First-principles data

[optB88-vdW] VCl2 (space group C2/m), biaxially strained by +2.25% in the (001) plane, cell otherwise fixed: maximum atom-resolved spin moment = 2.564 μB
[r2SCAN meta-GGA] Ca2VOF6 (space group Cc): maximum atom-resolved spin moment = 1.040 μB
[PBE+U] SbFeAl2O6 (space group R3): maximum atom-resolved spin moment = 4.260 μB
[r2SCAN meta-GGA] Na4VNi3O8 (space group R-3m): maximum atom-resolved spin moment = 1.420 μB
[r2SCAN meta-GGA] Ca3CoNiO6 (space group R-3c): maximum atom-resolved spin moment = 1.700 μB
[PBE+U] CaNi2As2O8 (space group R-3): maximum atom-resolved spin moment = 1.790 μB
[PBEsol+U] Co3O4 (space group Fd-3m): maximum atom-resolved spin moment = 2.985 μB [experiment: ordered moment 3.26 μB (spinel, powder, for Co, 4.2 K, neutron diffraction)]
[r2SCAN meta-GGA] Ag4CrO4 (space group Cmcm): maximum atom-resolved spin moment = 1.670 μB
[r2SCANh] HgV2P4O14 (space group P-1): maximum atom-resolved spin moment = 1.860 μB
[HSE06 hybrid DFT] LiLaVO4 (space group P4/nmm), AFM, alternating (100) planes: maximum atom-resolved spin moment = 0.742 μB
[r2SCAN meta-GGA] cubic double perovskite Ba2ZnReO6: maximum atom-resolved spin moment = 0.800 μB
[DFT (PBE)] antifluorite K2ReBr6 (space group Fm-3m), +2.4% biaxial strain in the (001) plane, other dimensions held (remark: not the ground state): maximum atom-resolved spin moment = 2.356 μB, strain energy E_s = 2.339 meV atom⁻¹, mean in-plane stress (negative in compression) = 0.489 GPa